Simulation summary

Task: estimate the HSE06+D3(BJ) result for SiP in R-3m ((0001)-plane biaxial strain: -2%).
Answer: computed band gap 1.09 eV
In experiments on unstrained SiP (Cmc21), the band gap is 1.71 eV.

Task: estimate the r2SCAN-L result for monoclinic Cu2SiS3.
Answer: computed band gap 1.39 eV
As measured, Cu2SiS3 (Cc) has a band gap of 2.56 eV (powder).

Task: estimate the DFT-HSE06 result for Sc2Se3 in Immm (+0.5% axial strain in the [010] direction).
Answer: computed band gap 1.50 eV
As measured, unstrained Sc2Se3 (Fddd) has a band gap of 2.13 eV.

Task: estimate the B1WC result for Al2In2PAsSb2 in Fmm2.
Answer: computed band gap 1.01 eV